Computed values

At the GGA-PBEsol level, Fe4Co3Mn (I4/mmm) shows a volume of 11.0 Å^3/atom.
At the GGA-PBEsol level, Au5Zn4Pb (P4/mmm) (remark: without LO-TO splitting) shows an ω_max(Γ) of 162 1/cm.
According to r²SCAN, Ti3Mo5 (P4/mmm) (-2.4% biaxial strain in the (110) plane) has a density of states within about 0.2 eV of the Fermi energy of 1.011 states/eV per atom, an elastic strain energy of 13.70 meV/atom and a mean in-plane stress (negative in compression) of -6.093 GPa.
According to MACE-MPA-0 (machine-learned potential), ZrNb3Mo3Al (R3) has a lowest optical-branch frequency at the BZ center (negative for an imaginary mode) of 88.12 1/cm.
According to LDA, ScRu2P2 (I4/mmm) has a density of states within about 0.2 eV of the Fermi energy of 0.413 states/eV per atom.
According to rMGGAC, Ru2PtAl3 (P4/mmm) (at 10 GPa) has a density of states within about 0.2 eV of the Fermi energy of 0.367 states/eV per atom.
According to GGA-PBEsol, Ta4Cr3 (I4/mmm) has a density of states within about 0.2 eV of the Fermi energy of 1.112 states/eV per atom.
At the PET-OMat-S (machine-learned potential) level, titanium aluminum carbide 312 (P6_3/mmc) shows a volume of 12.8 Å^3/atom.
At the vdW-DF2 level, Hf5Te4 (I4/m) shows a computed energy band gap of 0.00 eV.
According to HSE, hexagonal ZrO (P-62m) (at 5 GPa) has a computed energy band gap of 0.00 eV.
At the GGA-PBEsol level, NiZn2Cu4 (R3m) shows a density of states within about 0.2 eV of the Fermi energy of 0.437 states/eV per atom.
According to WC, Ca3Ag2Sn (P4/mmm) has a computed energy band gap of 0.00 eV.
According to GGA-PBEsol, HgZn3S3Te (R3m) (-1.6% biaxial strain in the (0001) plane) has an elastic strain energy of 4.160 meV/atom and a mean in-plane stress (negative in compression) of -1.615 GPa.
At the TPSS level, TlNiGaF6 (P312) shows a net magnetization of 0.22 μ_B/atom.
At the r2SCAN+D3(BJ) level, silicon tetrafluoride (C2/c) (remark: doubtful) shows a volume of 13.6 Å^3/atom. In the lab, SiF4 (I-43m) shows a volume of 15.83 Å³/atom (diffraction).
According to HSE, LuAu2 (P6/mmm) (+2.4% uniaxial strain along [0001]) has a volume of 21.4 Å^3/atom.